DFT results

CuSn4 (No. 68)
functional: rSCAN
remark: doubtful: it includes the strain energy of another functional's geometry
formation energy: 0.13 eV per atom

Ga3AlN4 (Cm)
functional: PBEsol
volume: 11.8 Å³ per atom

BaAu2AgZn2 (No. 164)
functional: r²SCAN
phonon-limited resistivity at 300 K: 15.7 μΩ cm

Rb2K2Sr3CaP4 (No. 42)
functional: MACE-MPA-0+D3(BJ) (machine-learned potential)
remark: without LO-TO splitting
highest zone-center phonon: 242 cm⁻¹

Fe3Ge (No. 225), +1.2% uniaxial strain along [111]
functional: optB88-vdW
magnetic moment: 1.29 μB per atom
experimental value: unstrained Fe3Ge (Fm-3m): saturation moment per atom = 1.323 μB (saturation magnetisation)

Ag3AsO4 (No. 218)
functional: MACE-MPA-0 (machine-learned potential)
formation energy: -0.75 eV per atom
experimental value: formation enthalpy = -0.82215 eV/atom

Cd2GeSiBi4 (No. 82)
functional: PBEsol
remark: metallic, and in good metals electrons carry most of the heat; the lattice part leaves out scattering by electrons, so may be too high
lowest optical phonon at the zone centre (negative if imaginary): 10.14 cm⁻¹
mean lattice thermal conductivity at 300 K: 0.762 W/(m K)
lattice thermal conductivity across the c axis at 300 K: 0.847 W/(m K)
lattice thermal conductivity along the c axis at 300 K: 0.593 W/(m K)
mean lattice thermal conductivity at 300 K with a single isotope of each element: 0.766 W/(m K)

In6Sb3Te2Se (No. 12), on the lattice of Y6Sb3Te2Se
functional: HSE06
density of states within about 0.4 eV of the Fermi level: 0.302 states/eV per atom

α-BiB3O6 (C2)
functional: PBEsol
shear modulus (Hill average): 25.86 GPa
Young's modulus (Hill average): 65.10 GPa
Poisson's ratio (Hill average): 0.259
longitudinal speed of sound in a polycrystal: 4.053 km/s
transverse speed of sound in a polycrystal: 2.313 km/s

GaAl4AsSb4 (No. 160), +3% biaxial strain in the (0001) plane
functional: PET-MAD-S 1.6 (machine-learned potential)
remark: without LO-TO splitting
highest zone-center phonon: 353 cm⁻¹

CsCaP (No. 129), -1% biaxial strain in the (001) plane
functional: r2SCAN+D4
energy relative to the unstrained cell: 1.036 meV/atom
mean in-plane stress, positive in tension: -0.485 GPa

Ga4AlP4As (I-4m2)
functional: MACE-MPA-0 (machine-learned potential)
remark: without LO-TO splitting
highest zone-center phonon: 423 cm⁻¹

TaVIr2O8 (Immm)
functional: PET-OMat-S (machine-learned potential)
remark: without LO-TO splitting
highest zone-center phonon: 796 cm⁻¹

Ag4Pd4Ge (No. 139)
functional: HSE12s
lowest optical phonon at the zone centre (negative if imaginary): 69.66 cm⁻¹

CaHfIr (No. 129)
functional: r²SCAN
volume: 24.4 Å³ per atom

Y3Au2In (No. 123), -2% biaxial strain in the (100) plane
functional: WC
volume: 22.9 Å³ per atom

SrAgCuGe2 (No. 119)
functional: HSE06
density of states within about 0.2 eV of the Fermi level: 0.283 states/eV per atom
shear modulus (Hill average): 39.47 GPa
Young's modulus (Hill average): 99.52 GPa
elastic constant C11: 125.6 GPa
elastic constant C12: 24.07 GPa
elastic constant C13: 51.64 GPa

ZrAgIn2 (No. 123)
functional: LAK
density of states within about 0.2 eV of the Fermi level: 0.359 states/eV per atom
mean Fermi velocity: 6.232 10⁵ m/s

Cs3RbAu2P2 (Pm)
functional: PBEsol
bulk modulus: 20 GPa

Ag4Au4Se3S (Cm)
functional: PBEsol
remark: doubtful: the cell and its end members may not have kept one structure
energy of mixing from AgAuS and AgAuSe in the P21/m structure: 3.233 meV/atom

Ca4La3YZn4 (No. 8)
functional: vdW-DF3-opt2
remark: doubtful: it includes the strain energy of another functional's geometry
formation energy: -0.19 eV per atom

SnGe7 (R3)
functional: r²SCAN
formation energy: 0.17 eV per atom

K2MgSiS4 (No. 121)
functional: HSE06+BSE
binding energy of the lowest direct exciton: 0.529 eV
refractive index at 589 nm with excitons: 2.222

Mg2ZnPb3Se3Te3 (No. 157)
functional: PET-MAD-S 1.6 (machine-learned potential)
remark: without LO-TO splitting
highest zone-center phonon: 245 cm⁻¹